Simulation summary

1. V2O3 in C2/c: HSE06 computed E_g^dir 2.15 eV, density 4.95 g/cm^3, energy above the lowest-energy combination of other phases 7 meV atom⁻¹ [experimental value: band gap = 0.6 eV (at an unstated temperature); V2O3 (karelianite, R-3c): density = 5.021 g/cm³ (X-ray density from cell volume, diffraction)]
2. Cu2ZnSnTeSe3 in Cm: HSE06 computed E_g^dir 0.53 eV, computed band-gap energy (incl. SOC) 0.44 eV
3. cubic W₂Zn₃Ca₃O₁₂ in Ia3̄d: HSE06 computed E_g^dir 4.42 eV
4. Ge3SiO8 in P21/c: HSE06 computed E_g^dir 4.44 eV
5. tetragonal MgK₂B₄N₄H₂₀ in I4₁/a: HSE06 computed E_g^dir 6.40 eV
6. CsGaGe4Se10 in I-4: HSE06 computed E_g^dir 2.92 eV, computed band-gap energy (incl. SOC) 2.82 eV
7. tetragonal ordered Sn₀.₅Si₀.₅Se₂ in I4̄: HSE06 computed E_g^dir 2.49 eV, computed band-gap energy (incl. SOC) 2.37 eV
8. ZnAl2Te4 in Ama2: HSE06 computed E_g^dir 1.79 eV, computed band-gap energy (incl. SOC) 1.56 eV, density 4.80 g/cm^3, energy above the lowest-energy combination of other phases 17 meV atom⁻¹ [experimental value: ZnAl2Te4 (phase not stated): density = 4.95 g/cm³ (defect chalcopyrite structure uncertain)]
9. monoclinic Sc₂Sr₃N₄ in C2/c: HSE06 computed E_g^dir 3.17 eV, computed band-gap energy (incl. SOC) 3.05 eV
10. cubic ScFeCa₃Si₃O₁₂ in Ia3̄: r²SCAN+U computed E_g^dir 3.04 eV
11. trigonal AuBeF₇ in P3: HSE06 computed E_g^dir 3.11 eV
12. monoclinic Cs₃Bi₂P₃O₁₂ in C2/c: HSE06 computed E_g^dir 4.93 eV, computed band-gap energy (incl. SOC) 4.14 eV
13. W2TeS3 in P63/mmc: HSE06 computed E_g^dir 1.79 eV, computed band-gap energy (incl. SOC) 1.36 eV
14. rhombohedral Zn₄Mg₁₅O₁₉ in R3̄: HSE06 computed E_g^dir 5.25 eV, density 4.33 g/cm^3, energy above the lowest-energy combination of other phases 25 meV atom⁻¹
15. rhombohedral IrLa₃O₆ in R3̄c: HSE06 computed E_g^dir 3.69 eV, density 7.85 g/cm^3
16. Ga3MoTe5 in P312: HSE06 computed E_g^dir 1.54 eV, computed band-gap energy (incl. SOC) 1.12 eV
17. orthorhombic CaWO₄ (calcium tungstate) in Pbcn: r2SCAN computed E_g^dir 4.49 eV
18. triclinic Be₉Se₉O₃₇ in P1: HSE06 computed E_g^dir 4.93 eV, computed band-gap energy (incl. SOC) 4.93 eV, density 3.12 g/cm^3, energy above the lowest-energy combination of other phases 43 meV atom⁻¹
19. monoclinic MoHfNa₂O₆ in P2₁/c: HSE06 computed E_g^dir 3.14 eV
20. famatinite-type In₀.₇₅Ga₀.₂₅As in I4̄2m: HSE06+D3 computed E_g^dir 0.78 eV, computed band-gap energy (incl. SOC) 0.66 eV, density 5.72 g/cm^3, energy above the lowest-energy combination of other phases 9 meV atom⁻¹ [experimental value: In0.75Ga0.25As (alloy, F-43m): band gap = 0.57 eV (12 K, band-to-band photoluminescence peak)]
21. monoclinic Gd₂Si₂O₇ (gadolinium pyrosilicate) in P2₁/c: HSE06 computed E_g^dir 6.43 eV, computed band-gap energy (incl. SOC) 6.27 eV
22. BaZn(O2)2 in I-42d: HSE06 computed E_g^dir 4.63 eV, computed band-gap energy (incl. SOC) 4.63 eV
23. rhombohedral CeGaO₃ (cerium gallate) in R3̄c: HSE06 computed E_g^dir 3.69 eV, density 7.38 g/cm^3, energy above the lowest-energy combination of other phases 9 meV atom⁻¹ [experimental value: CeGaO3 (perovskite): density = 7.333 g/cm³ (from unit-cell volume)]
24. triclinic V₂Cr₂Tl₃KCl₁₀F₂ in P1: HSE06 computed E_g^dir 3.39 eV, computed band-gap energy (incl. SOC) 3.31 eV